DFT results

| crystal | space group | system | experiment | method | remark | result |
|---|---|---|---|---|---|---|
| Ag2AuGaF6 | C2/m, monoclinic | neutral antisite Au on the Ag sublattice, 30-atom cell | - | DFT-HSE06 | - | computed width of the largest electronic gap close to E_F 2.234 eV; computed energy of the lowest unoccupied state relative to the highest occupied state 2.234 eV |
| rhombohedral As2Te3 | - | - | As2Te3 (C2/m): band gap = 1.0 eV (298 K) | HSE06+D3(BJ) | - | computed width of the largest electronic gap close to E_F 0.471 eV; computed energy of the lowest unoccupied state relative to the highest occupied state 0.471 eV |
| Lu2O2S | P-3m1, trigonal | - | band gap = 4.48 eV (powder, diffuse reflectance) | PBE0 | - | computed width of the largest electronic gap close to E_F 4.891 eV; computed energy of the lowest unoccupied state relative to the highest occupied state 4.891 eV |
| Nb2Tl5S4Br9 | Immm, orthorhombic | I atom occupying a Br lattice site (site 1 of 3), 11.1% I | - | DFT (LDA) | - | computed width of the largest electronic gap close to E_F 1.598 eV; computed energy of the lowest unoccupied state relative to the highest occupied state 1.598 eV |
| SrPSe3 | P2_1/c, monoclinic | Bi atom occupying a Se lattice site (site 2 of 3), 1 in 24 | - | RS-DDH | doubtful | computed width of the largest electronic gap close to E_F 1.309 eV |
| CsAuZnTe2 | Cmme | Hg substituting for Au, 12.5% Hg | - | DFT-HSE06 | - | computed width of the largest electronic gap close to E_F 0.937 eV; computed energy of the lowest unoccupied state relative to the highest occupied state 0.761 eV; total magnetic moment per cell 1 μB; highest spin moment of any atom 0.199 μB |
| PbFAt | - | Ge atom occupying a Pb lattice site in a sheet, 1 in 8 | - | DFT-PBEsol | - | computed width of the largest electronic gap close to E_F 1.382 eV; computed energy of the lowest unoccupied state relative to the highest occupied state 1.382 eV |
| Mg3BN3 | P4/mmm | - | - | SCAN0 | - | computed width of the largest electronic gap close to E_F 2.076 eV; computed energy of the lowest unoccupied state relative to the highest occupied state 2.076 eV |
| LiNbO3-type ZnGeO3 | R3c, rhombohedral | Re atom occupying a Ge lattice site, 1 in 8 | - | DFT (LDA) | - | computed width of the largest electronic gap close to E_F 1.662 eV; computed energy of the lowest unoccupied state relative to the highest occupied state 0.000 eV |
| shcherbinaite (V2O5) | - | - | band gap = 2.2 eV (indirect) | r2SCAN+D3(BJ)-ATM | - | computed width of the largest electronic gap close to E_F 2.129 eV; computed energy of the lowest unoccupied state relative to the highest occupied state 2.129 eV |
| CuBC4N4 | P-43m, cubic | Re atom occupying a Cu lattice site, 1 in 4 | - | DFT (LDA) | - | computed width of the largest electronic gap close to E_F 1.418 eV; computed energy of the lowest unoccupied state relative to the highest occupied state 0.000 eV |
| BaScAgS2Se | Cmcm, orthorhombic | - | - | AM05 | - | computed width of the largest electronic gap close to E_F 1.058 eV; computed energy of the lowest unoccupied state relative to the highest occupied state 1.058 eV |